Calculated properties

We ran r2SCAN+D3(BJ) on a sheet of Sb2Se3 (Pnma) (2 layers) and found that its electron affinity (EA) is 4.18 eV. Experiment gives Sb2Se3 (Pnma) an electron affinity of 4.15 eV.
We ran HSE06@PBE on the (010) surface of GaAlB2N4 (Cm) (5.7 Å film) (remark: doubtful: differences from other cells or methods may come from unequal k-meshes, smearings or other settings) and found that its electron affinity (EA) is 2.52 eV.
When the cristobalite-type BAsO$_{4}$(100) surface (4.5-Å-thick slab) is calculated with HSE06@PBE, the electron affinity (EA) is 3.04 eV.
When VNbTa$_{2}$O$_{10}$ (Pm) is calculated with PET-OMat-S (machine-learned potential), the highest Gamma-point phonon wavenumber of the calculated cell is 856.8 cm⁻¹.
When the (010) surface of AlB2P2As (Imm2) (6.9 Å film) is calculated with GGA-PBE, the computed band gap is 0.00 eV.
We ran GGA-PBE on In$_{2}$Te$_{2}$S (Cm) and found that its lattice parameter a is 14.33 Å, its cell length b is 4.262 Å and its c is 6.187 Å.
We ran r2SCAN meta-GGA on the ZnCdSe$_{2}$(010) surface (Pmc2$_{1}$) (7.2-Å-thick slab) and found that its computed band gap is 2.05 eV. When bulk ZnCdSe2 (alloy, F-43m) is measured, the band gap is 2.1 eV (experimental value quoted from Adachi's 2009 compilation).
We ran r2SCAN meta-GGA on AlIn$_{2}$AsSb$_{2}$ (P3m1) and found that its electronic density of states near the Fermi level (within about 0.2 eV) is 0.031 states/eV per atom.
We ran DFT-LDA on the Si$_{3}$C$_{2}$Ge(100) surface (I$\bar{4}$m2) (9.8-Å-thick slab) and found that its workfunction is 4.73 eV.
We ran r2SCAN meta-GGA on Au5Sn (R32) (remark: doubtful) and found that its electronic density of states near the Fermi level (within about 0.4 eV) is 0.246 states/eV per atom.
When the TlMgLi$_{2}$(110) surface (Fm$\bar{3}$m) (4.7-Å-thick slab) is calculated with optB86b-vdW, the electronic density of states near the Fermi level (within about 0.2 eV) is 0.490 states/eV per atom.
When S-site F (site 2 of 3) in Sn$_{3}$TiS$_{4}$Se$_{4}$ (Cm) (site fraction 1/8) is calculated with DFT-LDA (remark: doubtful: it includes the strain energy of another functional's geometry), the substitution energy is -2.94 eV.
When a neutral O monovacancy (site 2 of 3) in WRb$_{2}$O$_{4}$ (P$\bar{1}$) (vs. pure elements, 28 atoms/cell) is calculated with GGA-PBEsol, the E$_{form}$ is 5.09 eV.
When a 2D slab of Sn$_{2}$SSe$_{3}$ (Cm) (1 ML) is calculated with PBEsol+D3 (remark: doubtful: it includes the strain energy of another functional's geometry), the E$_{f}$ is -0.33 eV/atom.
When the Ti$_{5}$CN$_{4}$(010) surface (Immm) (4.3-Å-thick slab) is calculated with r2SCAN meta-GGA, the computed band gap is 0.00 eV.
When a neutral Zn monovacancy in Zn$_{4}$RbAs$_{3}$ (P4/mmm) (vs. pure elements, 32 atoms/cell) is calculated with DFT-LDA (remark: doubtful: it includes the strain energy of another functional's geometry), the E$_{form}$ is 0.95 eV.
We ran GGA-PBEsol on a film with its surfaces parallel to the (0001) planes of AlN (≈15 Å thick, Al → In substitution at the outermost Al sites) and found that its electron affinity (EA) is 2.20 eV.
We ran GGA-PBEsol on Cd10SeSTe8 (Pm) and found that its atomic volume is 32.3 Å³/atom.
We ran r2SCAN meta-GGA on HfSiC$_{2}$ (R3m) and found that its lattice parameter a is 3.300 Å and its c is 16.67 Å.
We ran LAK on the rocksalt MgSe(110) surface (Fm$\bar{3}$m) (11.7-Å-thick slab) and found that its electron affinity (EA) is 3.47 eV.
We ran SevenNet-0 (machine-learned potential) on AlB2-type HfB$_{2}$ and found that its atomic volume is 10.0 Å³/atom. Experiment gives it a volume of 9.90 Å³/atom (diffraction).
We ran PET-OMat-S (machine-learned potential) on V$_{2}$CaAs$_{2}$ (P$\bar{3}$m1) and found that its Hill-averaged shear modulus G$_{H}$ is 30.55 GPa, its aggregate Young's modulus Y (VRH) is 80.98 GPa, its C$_{11}$ is 115.6 GPa, its C$_{12}$ is 65.39 GPa, its C$_{13}$ is 50.96 GPa and its C$_{33}$ is 129.5 GPa.
We ran PET-OMAD-S (machine-learned potential) on the W$_{2}$Al(001) surface (Fmmm) (19.6-Å-thick slab) and found that its surface energy is 3.90 J/m2.
When Se-site Cl (site 4 of 5) in Pt$_{3}$TeSe$_{5}$ (P3m1) (doped with 20% chlorine) is calculated with DFT-LDA, the electronic density of states near the Fermi level (within about 0.4 eV) is 0.452 states/eV per atom.